First-principles data

Crystal; Symmetry; Case; expt.; Functional; Result
Au1 Pb1 Sc1; F-43m, cubic; -; -; r2SCAN meta-GGA; "lattice constant a 6.583 Å; density 10.46 g/cm³; mean distance to the nearest neighbour 2.851 Å"
Au3 Hf2 Rh1; P4mm, tetragonal; -1% [110] uniaxial strain; -; r2SCAN meta-GGA; "lattice constant a 3.486 Å; lattice constant c 8.726 Å; density 16.45 g/cm³; mean distance to the nearest neighbour 2.814 Å; shortest distance from Au to its first shell of neighbours 2.806 Å; longest distance from Au to its first shell of neighbours 3.045 Å"
Ag2 Au1 F6 Na3; C2/m, monoclinic; (001) plane strained biaxially by -1.6%; -; r2SCAN meta-GGA; "lattice constant a 5.527 Å; lattice constant b 9.554 Å; lattice constant c 6.858 Å; density 5.663 g/cm³; mean distance to the nearest neighbour 2.089 Å; shortest distance from Ag to its first shell of neighbours 2.076 Å"
BaZnTe2O7; Ama2; -1% biaxial strain in the (001) plane; BaZnTe2O7 (Ama2): a = 5.55, b = 15.316, c = 7.31 Å (296 K, diffraction, on the paper's own axes); HSE06 hybrid DFT; "lattice constant a 5.495 Å; lattice constant b 15.37 Å; lattice constant c 7.338 Å; density 6.109 g/cm³; mean distance to the nearest neighbour 1.982 Å; shortest distance from Ba to its first shell of neighbours 2.794 Å"